[GFN1-xTB (tight binding)] Mo₃VSe₈ (Pmm2) (remark: doubtful: it relaxed to a cell whose proportions differ from the given one's by over 8%): volume per atom = 19 A^3/atom
[DFT (PBEsol)] WSSe, two-dimensional (2D) nanosheet: avg. NN distance r_NN = 2.443 Å, geometric thickness (center to center of the outermost atoms) = 3.243 Å, lattice parameter a = 3.208 Å, ⟨d⟩ from the W site to its 6 NNs = 2.463 Å
[PET-OMat-S (machine-learned potential)] rock-salt GdN, under biaxial strain of +1% in the (110) plane, other dimensions fixed (remark: without LO-TO splitting): ω_max(Γ) = 60 cm⁻¹
[DFT (PBE)] NiCrO₄ (Cmcm), [100] axis strained by +1%, remaining dimensions unchanged: theoretical energy gap = 0.5 eV
[DFT (PBEsol)] orthorhombic CaCl₂ (Pnnm): softest optical mode frequency at q = 0 (negative if unstable) = 41.01 cm⁻¹
[PET-OMat-S (machine-learned potential)] AlWCo₆ (P4/mmm): bulk modulus B_0 = 193 GPa
[DFT (LDA)] CoAl2 (Cmmm), at 10 GPa: density of states within about 0.2 eV of the Fermi energy = 0.395 states/eV per atom
[MACE-MPA-0 (machine-learned potential)] wurtzite CdS (P63mc): bulk modulus B_0 = 51 GPa [experiment: bulk modulus 59 GPa (hexagonal, 293 K, polycrystal average from single-crystal data)]
[PBE+D2] GeSb₂S₄, two-dimensional (2D) nanosheet, at the lattice parameters of GeSb₂Se₄ (remark: doubtful): WF = 5.3 eV
[r2SCAN+D3(BJ)] TaMo₂ReS₈ (Pmm2), -1.5% (010) biaxial strain: lattice parameter a = 3.188 Å, unit-cell parameter b = 11.99 Å, c-axis length = 5.475 Å, density ρ = 6.471 g/cm^3, avg. NN distance r_NN = 2.392 Å, smallest first-neighbour distance of sulfur = 2.372 Å
[DFT (PBE)] Fe₅Ni (R3̄m), +0.8% (112̄0) biaxial strain: total magnetic moment per atom = 2.3 μ_B/atom
[DFT (PBE)] CoNi₃Si₄ (R3), -1.5% (0001) biaxial strain: strain along the (0001) plane normal = 1.452 %
[GFN1-xTB (tight binding)] Si₂GeSn (R3m), applied [112̄0]–[0001] shear of +1.5%: elastic strain energy = 0.453 meV atom⁻¹, shear stress σ_s = 0.384 GPa
[PBE+U] Mn₂CuTa₂O₈ (P1̄): ΔH_f = -2.6 eV/atom
[r2SCAN+rVV10] CoAuC₂Se₂ (Pc), -0.5% (001) biaxial strain: theoretical energy gap = 0.0 eV
[DFT (r2SCAN)] InGa2P2As (P3m1), at 6 GPa: hole eff. mass (directional harmonic avg.) = 0.222 m0
[DFT (PBEsol)] LiMoN₂ (R3̄m): volume per atom = 9 A^3/atom
[rVV10] Ge₂V₂Te₅ (P3̄m1): softest optical mode frequency at q = 0 (negative if unstable) = -44.01 cm⁻¹
[DFT (PBE)] NiPt₇Si₈ (Pm): ⟨d⟩ from the Ni site to its 10 NNs = 2.617 Å
[DFT (PBE)] KBiTi₂O₆ (C2/m): volume per atom = 17 A^3/atom
[optB88-vdW] ZrSi₂O₆ (C222), [100] axis strained uniaxially by +2% (remark: doubtful): hole eff. mass (directional harmonic avg.) = 2.401 m0
[DFT (PBEsol)] LuGa₂AlO₆ (R3): ΔH_f = -2.6 eV/atom
[rigid-ion Morse (force field)] cubic BaTiO₃, +1% (001) biaxial strain: softest optical mode frequency at q = 0 (negative if unstable) = 188.8 cm⁻¹
[GFN1-xTB (tight binding)] 3R-MoSSe (R3m) (remark: doubtful: it relaxed to a cell whose proportions differ from the given one's by over 8%): theoretical energy gap = 1.0 eV [experiment: MoSSe (P3m1): band gap 1.96 eV (film, 1 layer, 13 K, scanning tunnelling spectroscopy)]